Computed values

Ga2SeS [P1]
functional: HSE06+D3(BJ)
highest zone-center phonon frequency of the computed cell: 353.6 cm^-1
alloy formation enthalpy from the R-3m parent compounds GaS and GaSe: 3.959 meV per atom

CoPd5 [P-62m], +2.25% biaxial strain in the (10-10) plane
functional: PET-OMat-S (machine-learned potential)
lowest optical phonon frequency at Γ (imaginary shown as negative): 79.27 cm^-1

SrScAs [P4/nmm]
functional: HSE06
lowest optical phonon frequency at Γ (imaginary shown as negative): 72.44 cm^-1

GaPS2TeSe [P1]
functional: r2SCAN
electron effective mass: 0.85 m₀

CaF2-type platinum dialuminide, -1.2% uniaxial strain along [001]
functional: HSE06
remark: without LO-TO splitting
highest Γ-point phonon frequency: 307 cm^-1

B3N2P [I-4m2], +3% uniaxial strain along [100]
functional: PET-OMat-S (machine-learned potential)
lowest optical phonon frequency at Γ (imaginary shown as negative): 313.5 cm^-1
lattice thermal conductivity (κxx + κyy + κzz)/3 at room temperature: 112.3 W m⁻¹ K⁻¹
κL perpendicular to c at room temperature: 129.2 W m⁻¹ K⁻¹
lattice thermal conductivity parallel to c (300 K): 78.30 W m⁻¹ K⁻¹
isotopically pure lattice thermal conductivity κ_pure at room temperature, averaged over x, y and z: 121.1 W m⁻¹ K⁻¹

potassium fluoroselenite (KSeO2F) [P21/m]
functional: HSE06
remark: without LO-TO splitting
highest Γ-point phonon frequency: 936 cm^-1

r-boron nitride, -1% uniaxial strain along [11-20]
functional: rev-vdW-DF2
remark: doubtful: two programs disagree under rev-vdW-DF2
lattice thermal conductivity parallel to c (300 K): 6.637 W m⁻¹ K⁻¹
experimental value: unstrained BN (hexagonal (α-BN), P63/mmc): thermal conductivity = 2.9 W/(m K) (along c)

bismuth niobate (BiNbO4) [C2/c], -1% biaxial strain in the (001) plane
functional: LC-ωPBE
computed Eg^dir: 8.920 eV
strain-induced change in total energy: 1.840 meV per atom
mean biaxial stress (tension positive): -2.387 GPa
experimental value: unstrained BiNbO4 (P-1): band gap = 3.36 eV (powder, diffuse reflectance)

LiAgZnBr4 [I-4]
functional: r2SCANh
computed Eg: 3.97 eV

ordered Cd0.5Mg0.5Se [Pmc21]
functional: HSE06
formation energy from the elements: -1.09 eV per atom

ordered Cd0.4Hg0.4Zn0.2Se [Cm], +1.5% biaxial strain in the (001) plane
functional: PET-OMAD-S (machine-learned potential)
lowest optical phonon frequency at Γ (imaginary shown as negative): 23.01 cm^-1

RbY2TlS4 [P-6m2]
functional: LDA
computed Eg^dir: 2.664 eV

BaAu3Ga [I4mm], on the lattice of BaAu3Si
functional: HSE06
computed Eg: 0.00 eV

GaB4As4Sb [Imm2]
functional: HSE06
computed Eg^dir: 0.717 eV
direction-averaged hole mass mh (harmonic mean): 0.230 m₀

NaHfS2 [R-3m]
functional: HSE06
bulk modulus B: 66 GPa